Simulation summary

Task: estimate the DFT-PBEsol result for CeGa6Ir2La (Amm2) (+2% biaxial strain parallel to (001)).
Answer: density of states within about 0.2 eV of the Fermi level 1.028 states/eV per atom, energy relative to the unstrained cell 4.360 meV/atom and mean in-plane stress, positive in tension 1.623 GPa

Q: What does DFT-PBEsol give for Ge2TaV2Zr (P4mm)?
A: The volume is 16 Å³/atom.

Q: What does DFT-r2SCAN give for Rh3RuSr8 (Pm-3m)?
A: The energy of formation is 0.0 eV/atom.

Q: What does DFT-HSE06 give for CaPb2SnTe4 (P2/m)?
A: The volume is 34 Å³/atom.

Q: What does PET-OMat-S (machine-learned potential) give for Ge2Pd2Y (I4/mmm)?
A: The volume is 19 Å³/atom.

Task: estimate the PET-OMat-S (machine-learned potential) result for Al3AsSb2 (P6_3mc).
Answer: volume 28 Å³/atom

Task: estimate the DFT-HSE06 result for BaFeLaO4 (I4mm).
Answer: net moment 0.7 μB/atom

Task: estimate the DFT-r2SCAN result for RbTe2Y (R3m).
Answer: mean electron mass 0.57 m_e

Task: estimate the DFT-PBEsol result for PPt5Ti (P4/mmm).
Answer: density of states within about 0.2 eV of the Fermi level 0.595 states/eV per atom, shear modulus (Hill average) 74.77 GPa, Young's modulus (Hill average) 203.9 GPa, elastic constant C11 330.4 GPa, elastic constant C12 234.6 GPa and elastic constant C13 188.3 GPa

Task: estimate the PET-OMat-S (machine-learned potential) result for AuCu2In (I-4m2).
Answer: volume 16 Å³/atom

Task: estimate the RPA@r2SCAN result for B6NbSc2 (P6/mmm).
Answer: energy of formation -0.9 eV/atom

Task: estimate the DFT-r2SCAN result for CaO7Si2Zr (C2).
Answer: mean distance from the Ca site to its 4 nearest neighbours 2.282 Å

Q: What does MACE-MPA-0 (machine-learned potential) give for Ir2PtSi4 (R-3m) (at a pressure of 3 GPa) (remark: without LO-TO splitting)?
A: The top optical phonon is 369 cm-1.

Q: What does PET-OMAD-S (machine-learned potential) give for HKSn (Ama2)?
A: The volume is 27 Å³/atom.

Task: estimate the HSEsol result for CaMgAu2Ga (F222).
Answer: density of states within about 0.4 eV of the Fermi level 0.373 states/eV per atom

Q: What does DFT (LDA) give for 4H-Ge (P6_3/mmc)?
A: The volume is 22 Å³/atom.
When Ge (Fd-3m) is measured, the volume is 22.64 Å³/atom (298 K, diffraction).

Q: What does DFT-PBEsol give for CrHf2Pd (Fm-3m)?
A: The density is 12.87 g/cm³, the mean distance to the nearest neighbour is 2.784 Å, the lattice constant a is 6.431 Å and the mean distance from the Cr site to its 8 nearest neighbours is 2.784 Å.

Task: estimate the PET-OMat-S (machine-learned potential) result for Pb4MgS3Se2 (I4mm).
Answer: energy of formation -0.7 eV/atom

Task: estimate the SevenNet-0 (machine-learned potential) result for La2O6Sr3 (I4/mmm) (remark: without LO-TO splitting).
Answer: top optical phonon 522 cm-1

Q: What does DFT-r2SCAN give for BeAuVO4 (I-4)?
A: The density is 5.884 g/cm³, the mean distance to the nearest neighbour is 1.744 Å, the lattice constant a is 4.850 Å, the lattice constant c is 7.698 Å and the mean distance from the Au site to its 4 nearest neighbours is 2.346 Å.

Task: estimate the HSE12s result for N4NbRuTi2 (P3m1) (in the unit cell of NbMo2RuN4).
Answer: calculated band gap 0.0 eV

Task: estimate the DFT-r2SCAN result for AsIn3N2 (I-4m2).
Answer: density of states within about 0.2 eV of the Fermi level 0.145 states/eV per atom

Task: estimate the HISS result for Cu2Mo (P4/mmm).
Answer: density of states within about 0.2 eV of the Fermi level 0.501 states/eV per atom

Task: estimate the DFT-PBEsol result for Be3CdSeTe3 (R3m).
Answer: elastic Debye temperature 274.0 K

Q: What does DFT-r2SCAN give for PS3Sb2Sc6 (C2/m) (in the unit cell of Sc6As2PS3)?
A: The density of states within about 0.4 eV of the Fermi level is 0.379 states/eV per atom.

Q: What does DFT-PBEsol give for CdSe4TeZn4 (Imm2) (at a pressure of 1 GPa)?
A: The lowest optical phonon at the zone centre (negative if imaginary) is 33.11 cm⁻¹.

Q: What does DFT-PBEsol give for HfO3Sn (R3m)?
A: The volume is 14 Å³/atom.

Task: estimate the G0W0+BSE result for HfO4Si (I4_1/amd).
Answer: binding energy of the lowest direct exciton 0.991 eV, energy of the lowest bright exciton 7.736 eV and refractive index at 589 nm with excitons 1.894

Task: estimate the DFT-r2SCAN result for AlCl6Cs2Li (Fm-3m) (at a pressure of 0.5 GPa) (remark: without LO-TO splitting).
Answer: top optical phonon 333 cm-1

Task: estimate the PET-MAD-S 1.6 (machine-learned potential) result for LaCuIn3 (I4mm) (remark: without LO-TO splitting).
Answer: top optical phonon 230 cm-1

Task: estimate the DFT-PBEsol result for N2VZr (Pmma) (in the unit cell of ZrTiN2).
Answer: net moment 0.2 μB/atom

Q: What does AM05 give for PPdSr (P-6m2)?
A: The energy of formation is -1.0 eV/atom.